With rVV10, we obtain for a two-dimensional crystal of orthorhombic CrAlSe$_3$ (Cmc2$_1$, No. 36) (1 layer) a magnetization M of 0.6 μB per atom. With r2SCAN, we obtain for hexagonal LaGd$_3$Cd$_{12}$ (P-6m2, No. 187) a magnetization M of 1.4 μB per atom. With HSE06, we obtain for tetragonal Ta$_2$MnFe (P4/mmm, No. 123) a magnetization M of 0.3 μB per atom. Calculations on L12 VPd$_3$(111) (8.9 Å film) with LDA yield a magnetization M of 0.3 μB per atom. Calculations on Pb2FeTaO6 (I4/m) with r2SCAN+rVV10 (remark: not the ground state) yield a magnetization M of 0.5 μB per atom. Calculations on tetragonal PdFeOTe(100) (P4/nmm, No. 129) (7.7 Å film) with HSE06 yield a magnetization M of 1.0 μB per atom. With optPBE-vdW, we obtain for hexagonal YbFe$_2$(10-10) (P6$_3$/mmc, No. 194) (4.3 Å film) (remark: 4f moments left out) a magnetization M of 1.6 μB per atom. With HSE06, we obtain for a two-dimensional crystal of monoclinic MnPtSe$_4$ (C2/m, No. 12) (2 layers) (remark: not the ground state) a magnetization M of 0.5 μB per atom. Calculations on orthorhombic Co$_5$Pt$_6$Cu(010) (Cmmm, No. 65) (11.4 Å film) with r2SCAN yield a magnetization M of 1.1 μB per atom. With PBEsol, we obtain for a (100) thin film of V$_2$Al$_3$ (about 9 Å thick ({310} on the underlying cubic axes), with Sn for the outermost Al) a magnetization M of 0.1 μB per atom. With LDA+U, we obtain for orthorhombic K$_2$VCl$_3$F(010) (Immm, No. 71) (7.3 Å film) (remark: not the ground state) a magnetization M of 0.4 μB per atom. With r2SCAN, we obtain for trigonal SrRuAlO$_6$ (P312, No. 149) a magnetization M of 0.1 μB per atom. With PBEsol, we obtain for orthorhombic NiV$_2$O$_6$(010) (Amm2, No. 38) (5.3 Å film) a magnetization M of 0.2 μB per atom. Calculations on orthorhombic TaV$_3$Pt$_8$Ni$_4$ (I222, No. 23) with r2SCAN yield a magnetization M of 0.1 μB per atom. As measured, Ni0.75Pt0.25 (alloy) has a saturation moment per atom of 0.44 μB. With PBEsol, we obtain for PtNi3 (R-3m) a magnetization M of 0.6 μB per atom. With WC, we obtain for tetragonal Pt$_4$NiAu(101) (P4/mmm, No. 123) (10.7 Å film) a magnetization M of 0.3 μB per atom. With HSE06, we obtain for tetragonal Sc$_4$Ru$_3$Fe (I4/mmm, No. 139) a magnetization M of 0.3 μB per atom. With r2SCAN, we obtain for trigonal Nb$_4$Mn$_6$SiGe (P-3m1, No. 164) a magnetization M of 0.7 μB per atom. Experimentally, LaCoPO (P4/nmm) has a net moment of 0.0825 μB/atom (at 2 K, from Arrott plots of the magnetisation, on a powder). Calculations on tetragonal LaCoPO (P4/nmm, No. 129) with HSE12s yield a magnetization M of 0.2 μB per atom. Calculations on CuNiV2O7 (Cc) with HSE06 yield a magnetization M of 0.3 μB per atom. Calculations on tetragonal MoGaO$_4$(110) (I4$_1$md, No. 109) (4.6 Å film) with HSE03 yield a magnetization M of 0.2 μB per atom. With MS-PBEl, we obtain for tetragonal CrFePd$_2$Pt$_4$ (P4/mmm, No. 123) a magnetization M of 0.9 μB per atom. With BEEF-vdW, we obtain for CmCl3 (P63/m) a magnetization M of 1.8 μB per atom. With HSE06, we obtain for orthorhombic MnCo$_2$(001) (Cmcm, No. 63) (3.9 Å film) a magnetization M of 2.6 μB per atom.